Calculated properties

Ba2HgSb2 in Cmc21, #36 | GGA-PBEsol | bulk modulus: 33 GPa
Y2Cu6Al in P-3m1, #164 | HSE | density of states within about 0.2 eV of the Fermi level: 0.385 states/eV per atom
LaGaSbBi in P21, #4, point defect Ge(Bi), on 1 of 8 sublattice sites | PET-OMat-S (machine-learned potential) | substitution energy: 0.35 eV
NbW(110) surface in P4/nmm, #129, d_slab = 11.2 Å | HSE | work function: 3.92 eV
Ta3AlC2 in P63/mmc | DFT-LDA | density of states within about 0.4 eV of the Fermi level: 0.199 states/eV per atom
K2P3 in Fddd, #70, neutral point defect Vac(K) (10-fold site), K-rich case, periodic cell with 40 atoms | r²SCAN | defect formation energy: 2.30 eV
In4Al3P4As3 in Cm, #8, point defect Sb(P) (site 3 of 4), on 1 of 12 sublattice sites | r²SCAN | lattice constant a: 7.145 Å | lattice constant b: 4.125 Å | lattice constant c: 23.74 Å | mean distance from the doped site to its 4 nearest neighbours: 2.698 Å | change in volume per atom: 1.603 %
Y2ScCu3 in P4/mmm | SOGGA | density of states within about 0.2 eV of the Fermi level: 0.625 states/eV per atom
Bi2Se3O10 in C2/c, #15, point defect In(Se) (4-fold site), on 1 of 6 sublattice sites | MS1 (remark: doubtful: it includes the strain energy of another functional's geometry) | substitution energy: 1.63 eV
Sc2Te3(0001) surface in R-3c, #167, d_slab = 9.9 Å | HISS+SOC | ionization energy: 6.01 eV
AuAg2Sn in I-4m2, #119, point defect In(Ag) (site 1 of 2), on 1 of 16 sublattice sites | r2SCAN+SOC (remark: doubtful) | substitution energy: 0.60 eV
Fr2BiF6, (10-11) film, about 8 Å thick (on the ordered crystal's own axes) | HISS | density of states within about 0.2 eV of the Fermi level: 0.564 states/eV per atom
Ca2Mg3Y in P4/mmm, #123, point defect Zn(Mg) (14-fold site), on 1 of 12 sublattice sites | r²SCAN | lattice constant a: 3.844 Å | lattice constant c: 11.99 Å | mean distance from the doped site to its 14 nearest neighbours: 3.521 Å | change in volume per atom: -1.869 %
SrTaNO2 in Pmc21, #26 | AM05 | theoretical band gap: 0.92 eV; vs lab value: SrTaNO2 (tetragonal perovskite, I4/mcm): band gap 2.1 eV (powder, diffuse reflectance)
A15 Mo3Al in Pm-3n, #223, point defect Sn(Mo), on 1 of 24 sublattice sites | PET-OMAD-S (machine-learned potential) | substitution energy: 1.87 eV
SrLaIr in P3m1, neutral La-on-Ir antisite, 27-atom cell, from the pure elements | r²SCAN | defect formation energy: 2.11 eV
SrTiIr in P4/nmm, #129 | GGA-PBEsol | density of states within about 0.4 eV of the Fermi level: 0.923 states/eV per atom
YCrO4F in C2/m, #12 | HSE | theoretical widest gap near the Fermi level: 3.926 eV | theoretical gap between filled and empty levels: 3.926 eV
Y5Al3C4 in P4/mbm | DFT-LDA | density of states within about 0.4 eV of the Fermi level: 0.353 states/eV per atom
V3CoGaSe8 in R3m, P substituting for Se (next to 1 Ga and 3 V), 1 in 16 | HSE12 | net spin moment of the cell: 9 μB | largest spin moment on one atom: 1.764 μB
FeSc2Ge2 in Immm | r2SCAN+rVV10 | theoretical band gap: 0.00 eV
MnIr2Co in P4/mmm, Fe substituting for Mn, 1 in 8 | r2SCAN+rVV10 (remark: doubtful: the run may have ended in a false, metastable or unconverged electronic or spin state) | density of states within about 0.4 eV of the Fermi level: 0.989 states/eV per atom | spin polarisation near the Fermi level: 12.08 % | net spin moment of the cell: 42.27 μB | largest spin moment on one atom: 3.323 μB
Ca2SnO4 in Pbam, #55, point defect Sc(Sn), on 1 of 4 sublattice sites | r²SCAN | substitution energy: -2.42 eV
CdGeP2 chalcopyrite | SevenNet-0 (machine-learned potential) | volume: 23.2 Å³/atom; vs lab value: volume 22.15 Å³/atom (diffraction)
Ta2VO6 in P-31m, #162, neutral native vanadium interstitial, 27 atoms per supercell, pure elements as reference | r2SCAN+rVV10 (remark: doubtful: it includes the strain energy of another functional's geometry) | defect formation energy: 0.30 eV
CoSn4(110) surface in Ccce, #68, d_slab = 5.4 Å | HSEsol (remark: doubtful: it includes the strain energy of another functional's geometry) | surface energy: 0.62 J/m2
NbTi2C3 in P-3m1 | OFR2 | density of states within about 0.4 eV of the Fermi level: 0.272 states/eV per atom
Y2MnGa3 in P63/mmc, (10-10) surface, 9.5 Å film | HSE | net moment: 0.64 μB/atom
NaSrLaF6 in P3, #143, point defect O(F) (next to 8 F, 1 La, 1 Na and 2 Sr), x_O = 5.56% | evGW0@r2SCAN (remark: doubtful) | theoretical widest gap near the Fermi level: 6.059 eV
Ag2O3 in Fdd2, Ir substituting for Ag, 1 in 12 | PET-MAD-S 1.6 (machine-learned potential) | substitution energy: -2.57 eV
1T-TaS2 in P-3m1, Ga substituting for Ta, 1 in 9 | SG4 (remark: doubtful: it includes the strain energy of another functional's geometry) | substitution energy: 2.22 eV
ScCuSnS3(110) surface in Cmc21, #36, d_slab = 7.2 Å | r²SCAN | surface energy: 0.44 J/m2